Calculated properties

crystal & space group & case & functional & remark & result & experiment \\
\hline
Si6WZr2 & #21 & - & r2SCAN meta-GGA & - & cell volume per atom 15.4 Å^3/atom & - \\
NiPZn & #129 & - & optB86b-vdW & - & heat of formation -0.32 eV/atom & - \\
RbCa2Cl5 & Immm & at 4.5 GPa & DFT (PBEsol) & - & lowest zone-centre optic mode frequency (negative when imaginary) 75.78 1/cm; ε∞ (isotropic average) 3.229; directionally averaged long-wavelength refractive index 1.797 & - \\
tungsten digermanide & #180 & - & HISS & - & cell volume per atom 14.7 Å^3/atom & - \\
CdMgS3Zn & #8 & - & HISS & - & calculated energy gap 3.67 eV & - \\
Cs2Te & Fm-3m & - & r2SCAN+D3(BJ) & - & cell volume per atom 58.7 Å^3/atom & - \\
GeNiTa & #187 & - & DFT (PBEsol) & - & incompressibility 213 GPa & - \\
S2TeZn3 & #119 & -1% uniaxial deformation along [001] & Stillinger-Weber (force field) & - & cell volume per atom 22.7 Å^3/atom & - \\
CSiSn & #164 & +3% uniaxial deformation along [1-100] & revTPSS & - & calculated energy gap 0.00 eV & - \\
SSeZr & #11 & +1.5% (100) biaxial strain & DFT-LDA & - & calculated direct band gap 0.455 eV & - \\
Zr3Nb3Ir2 & R32 & - & HSE06 hybrid DFT & doubtful: it includes the strain energy of another functional's geometry & heat of formation -0.49 eV/atom & - \\
bct indium metal & - & - & DFT-LDA & - & (ρλ)_ab 7.744 10⁻¹⁶ Ω m²; ρλ along the c-axis 7.279 10⁻¹⁶ Ω m² & - \\
CaIPSr & #160 & - & HSE06 hybrid DFT & - & cell volume per atom 32.3 Å^3/atom & - \\
Mo3TaW2 & #123 & - & HSE06 hybrid DFT & - & cell volume per atom 15.9 Å^3/atom & - \\
RbAlGeBr6 & P312 & - & r2SCAN meta-GGA & - & ε∞ (isotropic average) 3.322; directionally averaged long-wavelength refractive index 1.823; ne − no -0.247 & - \\
Br2INa & #194 & - & WC & - & heat of formation -0.97 eV/atom & - \\
zinc-blende gallium mononitride & - & +1.2% (110) biaxial strain & PBEsol+D3(BJ) & - & E(ε) − E(0) 4.131 meV/atom; direction-averaged in-plane stress σip (positive for tension) 4.870 GPa & - \\
indium orthotantalate & #65 & +2% uniaxial deformation along [100] & DFT (PBEsol) & without LO-TO splitting & highest-frequency Γ mode without LO–TO splitting 768 1/cm & unstrained InTaO4 (P2/c): highest zone-centre phonon = 829 cm⁻¹ (powder, Raman scattering) \\
MgSSe2Zn2 & #8 & - & HSEsol & - & calculated direct band gap 2.816 eV & - \\
As2BaBi & #12 & - & DFT (PBEsol) & without LO-TO splitting & highest-frequency Γ mode without LO–TO splitting 218 1/cm & - \\
TiNbGaAl & Pmmm & -1% biaxial strain in the (100) plane & r2SCAN meta-GGA & - & cell volume per atom 15.9 Å^3/atom & - \\
antiperovskite BiMg3N & - & at p = 10 GPa & r2SCAN meta-GGA & - & lowest zone-centre optic mode frequency (negative when imaginary) 169.2 1/cm; mean κ_lat (T = 300 K) 10.98 W/(m·K); average κL at 300 K (isotopically pure) 11.33 W/(m·K) & - \\
CCo2RuSc & #123 & -1% (001) biaxial strain & HSE06 hybrid DFT & - & DOS near EF (about ±0.2 eV) 0.279 states/eV per atom; spin polarisation of the electronic states near the Fermi level 31.71 %; maximum spin magnetic moment on a single atom 1.652 Bohr magnetons & - \\
Br5Cs2Rb2Tl & #5 & - & DFT (PBEsol) & - & mean Cs–neighbor distance (6 nearest neighbors) 3.531 Å; mean Rb–neighbor distance (6 nearest neighbors) 3.453 Å & - \\
La2AgCu & Amm2 & - & HSE06 hybrid DFT & - & cell volume per atom 27.6 Å^3/atom & - \\
carborundum & #65 & - & r2SCAN+D3(BJ) & - & first-shell C bond distance (max.) 1.369 Å & - \\
ordered CaAuP0.5Sb0.5 & #156 & at p = 3 GPa & DFT (PBEsol) & without LO-TO splitting & highest-frequency Γ mode without LO–TO splitting 233 1/cm & - \\
scheelite-type barium molybdate(VI) & #88 & - & r2SCAN meta-GGA & - & calculated energy gap 4.51 eV & optical gap = 4.3 eV (scheelite, powder, solid-state synthesis at 900 C, crystallite size 154 nm, UV-Vis absorption) \\
L12 Co3Ti & - & - & AM05+SOC & - & DOS near EF (about ±0.2 eV) 1.228 states/eV per atom; maximum spin magnetic moment on a single atom 1.056 Bohr magnetons; maximum absolute site-resolved orbital moment m_orb 0.059 Bohr magnetons & - \\
copper aluminum dioxide & #122 & - & r2SCAN meta-GGA & - & density ρ 4.658 g cm⁻³; average nearest-neighbor distance ⟨dNN⟩ 1.852 Å; cell length a 4.551 Å; length of lattice vector c 8.438 Å; mean Cu–neighbor distance (4 nearest neighbors) 2.113 Å & CuAlO2 (rhombohedral, R-3m): density = 5.104 g/cm³ (X-ray) \\
AlHNaP & #186 & - & PET-OMat-S (machine-learned potential) & - & lowest zone-centre optic mode frequency (negative when imaginary) 73.36 1/cm & - \\
Al3As5B2 & #160 & +1.2% (10-10) biaxial strain & HSE06 hybrid DFT & - & cell volume per atom 19.4 Å^3/atom & - \\